DFT results

Within r2SCAN meta-GGA, triclinic AgPtF6 [#2] (remark: without scattering by spins) is found to have a lattice thermal conductivity along a at 300 K by the Boltzmann equation in r2SCAN of 1.62 W/(m K), a lattice thermal conductivity along b at 300 K by the Boltzmann equation in r2SCAN of 1.76 W/(m K), a lattice thermal conductivity along c at 300 K by the Boltzmann equation in r2SCAN of 1.94 W/(m K), a mean lattice thermal conductivity with one isotope of each element at 300 K by the Boltzmann equation in r2SCAN of 1.72 W/(m K) and a lattice thermal conductivity in its best direction at 300 K by the Boltzmann equation in r2SCAN of 1.95 W/(m K).
Within Boltzmann equation in the hybrid HSE06, cubic CaTbRuH6 [#216] is found to have a share of the lattice thermal conductivity that is tunnelling between modes at 300 K by the Boltzmann equation in HSE06 of 3.00 % and a mean width of the phonons, as a share of their frequency, at 300 K by the Boltzmann equation in HSE06 of 2.20 %.
CuInSnS4 [Imma] was studied in r2SCAN meta-GGA, where its density equals 4.85 g/cm³, its energy above competing phases equals -17 meV/atom and its cohesive energy equals 3.63 eV/atom. Measurements on CuInSnS4 (cubic, Fd-3m) find a density of 4.906 g/cm³ (calculated from X-ray cell).
Within r2SCAN meta-GGA, tetragonal YZrPd6 [#123] is found to have a volume of 16.5 Å³/atom.
Within isotropic Eliashberg theory in r2SCAN, orthorhombic Sc2HfS4 [#65] is found to have a superconducting temperature by isotropic Eliashberg theory of 3.9 K.
Within linear response in r2SCAN, rock-salt titanium monocarbide [#225] is found to have an electron-phonon coupling λ of 0.21.
Within r2SCAN+DMFT at 600 K with a fixed double counting, paramagnetic, from the conductivity under 0.5 eV, orthorhombic Fe2AlB2 [#65] is found to have a plasma energy of the conductivity under 0.5 eV by DMFT of 3.62 eV.
rhombohedral RbSbF6 (rubidium hexafluoroantimonate) [#148] was studied in r2SCAN+rVV10, where its calculated band gap equals 6.25 eV.
Within HSE06 hybrid DFT, uklonskovite (NaMg(SO4)F·2H2O) is found to have a formation energy of -1.77 eV/atom.
orthorhombic Li5YS4 [#71] was studied in harmonic phonons in HSE06 (as a correction to r2SCAN's), where its root-mean-square displacement of Li along one axis at 298 K by HSE06 equals 0.139 Å and its mean frequency of Li's vibrations by HSE06 equals 308 cm⁻¹.
tetragonal Ba5GeBr4 [#87] (start: r²SCAN) was studied in G₀W₀@r2SCAN, where its lifetime of electrons at 2 eV by G0W0 equals 2.4 fs, its inelastic mean free path of electrons at 2 eV by G0W0 equals 0.8 nm and its inelastic mean free path of electrons at 5 eV by G0W0 equals 0.3 nm.
Within HSEsol, of the electrons alone, at long wavelengths, Zn3TeSe2 [Cc] is found to have a birefringence of 0.003 and a refractive index of 2.579.
Within r2SCAN meta-GGA, 12R-Ba4ZrRu3O12 is found to have a density of 6.70 g/cm³, an energy above competing phases of -8 meV/atom and a cohesive energy of 5.79 eV/atom.
triclinic Cu3V2O8 (copper(II) orthovanadate) [#2] (temperature: 300) was studied in Boltzmann equation in PET-OMAD, on a structure that the potential relaxed and DFT didn't, where its mean lattice thermal conductivity at 300 K by the Boltzmann equation in a learned potential equals 2.61 W/(m K), its lattice thermal conductivity in its best direction at 300 K by the Boltzmann equation in a learned potential equals 3.55 W/(m K), its lattice thermal conductivity in its worst direction at 300 K by the Boltzmann equation in a learned potential equals 1.75 W/(m K), its ratio of the best direction's lattice thermal conductivity to the worst's at 300 K by the Boltzmann equation in a learned potential equals 2.03, its mean lattice thermal conductivity with one isotope of each element at 300 K by the Boltzmann equation in a learned potential equals 2.61 W/(m K) and its mean width of the phonons, as a share of their frequency, at 300 K by the Boltzmann equation in a learned potential equals 6.10 %.
Within r2SCAN+U+rVV10, CaMo2O4 [Fd-3m] is found to have a formation energy of -2.36 eV/atom.
monoclinic CaCd2Te3 [#9] was studied in AMSET without the carriers' screening of phonons (r2SCAN's bands fitted to HSE06's, with spin-orbit coupling), where its Seebeck coefficient with 10¹⁹ electrons per cm³ at 900 K by AMSET equals -239 μV/K, its rate at which polar phonons scatter electrons in the pure crystal at 900 K equals 172.9 per ps and its share of polar phonons in the pure crystal's scattering of electrons at 900 K equals 94 %.
Within r2SCAN+DMFT at 600 K with no U on the anions, paramagnetic, from the conductivity under 0.5 eV, hexagonal AlTi2V2N3 [#194] is found to have a plasma energy of the conductivity under 0.5 eV by DMFT of 3.12 eV.
Within r2SCAN, at 300 K with vibrations, rhombohedral ordered Mg0.5Zn0.5Te0.5Se0.5 [#160] is found to have a volume at 300 K with vibrations by r2SCAN of 27.86 Å³ per atom.
Within r2SCAN+rVV10, orthorhombic Ta2Pt3S8 [#55] is found to have a formation energy of -0.86 eV/atom.
pseudowollastonite-type barium metagermanate was studied in HSE06 hybrid DFT, where its volume equals 18.3 Å³/atom.
Within r2SCAN, at 300 K with vibrations, FeSi-type osmium monosilicide [#198] is found to have a volume at 300 K with vibrations by r2SCAN of 13.53 Å³ per atom. As measured, it has a volume of 13.22 Å³/atom (diffraction).
Within r2SCAN meta-GGA, tetragonal Mn3Ni7Ge2 [#139] is found to have a shear modulus of 65 GPa and a Young's modulus of 173 GPa.
Within HSE06 hybrid DFT, orthorhombic AgCdGaTe3 [#21] is found to have a calculated band gap of 0.94 eV.
rhombohedral Pt3S4 [#166] was studied in optB86b-vdW, where its net magnetic moment equals 0.00 μB/atom.
cubic ZrV2O7 (zirconium pyrovanadate) [#205] was studied in r2SCAN+U, where its density equals 2.86 g/cm³ and its energy above competing phases equals -33 meV/atom. When it is measured, the density is 3.0223 g/cm³ (cubic, ceramic, 300 K, XRD Rietveld refinement).
RbYTe2 [P63/mmc] was studied in r2SCAN+rVV10, where its formation energy equals -1.66 eV/atom.
orthorhombic CaGa2Te4 [#66] was studied in r2SCAN meta-GGA, where its density equals 5.13 g/cm³, its energy above competing phases equals 28 meV/atom and its cohesive energy equals 3.22 eV/atom.
A (301)-oriented surface of orthorhombic BiSbS3 [#62] was studied in r2SCAN+rVV10, where its surface energy equals 0.34 J/m2.
Within HSE06 hybrid DFT, pseudowollastonite-type SrGeO3 [C2/c] is found to have a calculated least direct gap of 5.37 eV, a density of 4.30 g/cm³ and an energy above competing phases of -57 meV/atom. Experimentally, SrGeO3 (cubic perovskite, Pm-3m) has a smallest direct gap of 3.5 eV. Experimentally, SrGeO3 (triclinic, P-1) has a density of 4.47 g/cm³ (direct density measurement).
The (103) surface of Sc4FeAl3 [P4/mmm] was studied in r2SCAN meta-GGA, where its work function equals 3.75 eV.
Within HSE06 hybrid DFT, monoclinic Cu2CoSiO5 [#15] (temperature: 300, grain: 50) (remark: without scattering by spins) is found to have a lattice thermal conductivity in its best direction at 300 K by the Boltzmann equation in HSE06 of 2.41 W/(m K), a mean lattice thermal conductivity with one isotope of each element at 300 K by the Boltzmann equation in HSE06 of 1.63 W/(m K), a lattice thermal conductivity along a at 300 K by the Boltzmann equation in HSE06 of 1.40 W/(m K), a lattice thermal conductivity along b at 300 K by the Boltzmann equation in HSE06 of 1.06 W/(m K) and a lattice thermal conductivity along c at 300 K by the Boltzmann equation in HSE06 of 2.23 W/(m K).
Within r2SCAN meta-GGA, trigonal ScCrTeO6 [#163] is found to have a lowest optical vibration at Γ of 121 cm⁻¹.